1. LiBiTi2O6 in P4/mmm, on the lattice of LiBiSn2O6: DFT-LDA calculated smallest direct gap 1.841 eV
2. AgInNi₂Sb in P3m1: MACE-MPA-0 (machine-learned potential) bulk modulus 91 GPa
3. NaLiSe2 in P3m1: r²SCAN volume 22.6 Å³ per atom
4. γ-indium monoselenide, +2% uniaxial strain along [0001]: optB88-vdW (remark: without LO-TO splitting) top optical phonon 216 cm⁻¹ [expt.: unstrained InSe (gamma (layered), R3m): highest zone-centre phonon 227 cm⁻¹ (Raman)]
5. Ba₂O₆TiZr in P4/mmm: GGA-PBE elastic constant C33 280.9 GPa, elastic constant C44 99.38 GPa
6. Zr2Pd5Zn5 in Cm, -1.6% biaxial strain in the (001) plane: GGA-PBE density of states within about 0.4 eV of the Fermi level 0.508 states/eV per atom, energy relative to the unstrained cell 5.343 meV/atom, mean in-plane stress, positive in tension -3.451 GPa
7. CuAu-ordered AsGa₂Sb, +0.5% biaxial strain in the (001) plane: GGA-PBE lattice constant a 4.256 Å, lattice constant c 5.958 Å, density 5.171 g/cm³, mean distance to the nearest neighbour 2.570 Å, shortest distance from As to its first shell of neighbours 2.541 Å, longest distance from As to its first shell of neighbours 2.541 Å
8. L11 CoPt in R-3m: revTPSS density of states within about 0.2 eV of the Fermi level 0.957 states/eV per atom, mean Fermi velocity 4.211 10⁵ m/s, spin polarisation near the Fermi level -62.38 %, largest spin moment on one atom 1.879 μB [expt.: CoPt (CuAuI type, P4/mmm): ordered moment 1.6 μB (for Co, atomically ordered)]